First-principles data

Formula & Symmetry & System & lab value & Functional & Remark & Result \\
\hline
Mg2CdSnO4 & Pm & - & - & DFT (LDA) & - & hole mass (harmonic mean over directions) 0.541 m_e \\
Mg2Cd3Zn3O8 & P3m1 & - & - & DFT-PBEsol & doubtful: the gap is so narrow that the bands may be inverted & hole mass (harmonic mean over directions) 0.567 m_e \\
Hf4SSe7 & Cm & +2.4% biaxial strain in the (100) plane & - & PBE+D3(BJ) & - & hole mass (harmonic mean over directions) 0.441 m_e; energy relative to the unstrained cell 10.67 meV/atom; mean in-plane stress, positive in tension 3.143 GPa \\
Sn2BiTaO6 & Fm-3m & - & - & DFT (LDA) & - & hole mass (harmonic mean over directions) 0.337 m_e \\
Cs2Ge2Cl3Br3 & Cm & +1.2% biaxial strain in the (001) plane & - & DFT (LDA) & - & hole mass (harmonic mean over directions) 0.047 m_e; energy relative to the unstrained cell 1.394 meV/atom; mean in-plane stress, positive in tension 0.691 GPa \\
GeSn3O8 & Pmmm & - & - & PBE+U & - & hole mass (harmonic mean over directions) 1.582 m_e \\
Ga2Al2PAs3 & Cm & ε_[100] = -1%, uniaxial & - & DFT-PBE & - & hole mass (harmonic mean over directions) 0.207 m_e \\
SnGeSi2O8 & C2 & +2% strain along the [100] axis, no transverse cell relaxation & - & DFT-PBE & - & hole mass (harmonic mean over directions) 3.475 m_e; energy relative to the unstrained cell 0.430 meV/atom; uniaxial stress, positive in tension 0.668 GPa \\
Pb2SSe & - & sheet, +0.5% biaxial strain in its plane & - & DFT-PBEsol & doubtful & hole mass (harmonic mean over directions) 0.170 m_e \\
Cu2InAlSe4 & P-3m1 & ε_[11-20] = +0.75%, uniaxial & - & GLLB-SC & - & hole mass (harmonic mean over directions) 0.659 m_e \\
BiPTa2O4S4 & - & sheet & - & DFT-PBEsol & - & hole mass (harmonic mean over directions) 2.591 m_e \\
La3YO6 & Pm & -0.5% biaxial strain in the (001) plane & - & BLYP & doubtful & hole mass (harmonic mean over directions) 2.574 m_e \\
scheelite-type silver(I) perrhenate & - & - & - & DFT-r2SCAN & doubtful & hole mass (harmonic mean over directions) 2.478 m_e \\
BaCaHf2O6 & Imm2 & - & - & RPBE & doubtful & hole mass (harmonic mean over directions) 2.381 m_e \\
TaTi2VO8 & Cm & - & - & DFT-r2SCAN & doubtful & hole mass (harmonic mean over directions) 4.685 m_e \\
AlBN2 & P-4m2 & ε_biax = -1.2% in the (001) plane & - & DFT-r2SCAN & doubtful & hole mass (harmonic mean over directions) 0.721 m_e \\
In4Ga4SSe7 & P3m1 & ε_biax = +1.5% in the (0001) plane & - & PBEsol+D3 & doubtful: the gap is so narrow that the bands may be inverted & hole mass (harmonic mean over directions) 0.146 m_e \\
Ge2SiN4 & Imma & +1.8% shear, axes [001] and [100] & - & DFT-PBEsol & doubtful & hole mass (harmonic mean over directions) 0.924 m_e \\
Sr3GeSe & P3m1 & - & - & DFT-r2SCAN & doubtful & hole mass (harmonic mean over directions) 0.600 m_e \\
KBiO2 & R-3m & - & - & DFT-PBE & - & hole mass (harmonic mean over directions) 2.475 m_e \\
InAlSb2 & P3m1 & - & - & DFT-PBEsol & - & hole mass (harmonic mean over directions) 0.085 m_e \\
Ti3SnO8 & C2/m & +2.4% biaxial strain in the (001) plane, other dimensions held & - & GFN1-xTB (tight binding) & - & hole mass (harmonic mean over directions) 0.836 m_e; energy relative to the unstrained cell 9.294 meV/atom; mean in-plane stress, positive in tension 6.628 GPa \\
CsTlFBr & P4mm & - & - & PBE+rVV10L & doubtful & hole mass (harmonic mean over directions) 0.634 m_e \\
wurtzite zinc(II) sulfide & - & ε_biax = +0.75% in the (10-10) plane & unstrained ZnS (P63mc): hole mass 0.49 m_e (in the basal plane, top) & DFT-PBEsol & - & hole mass (harmonic mean over directions) 0.451 m_e; energy relative to the unstrained cell 0.766 meV/atom; mean in-plane stress, positive in tension 1.031 GPa \\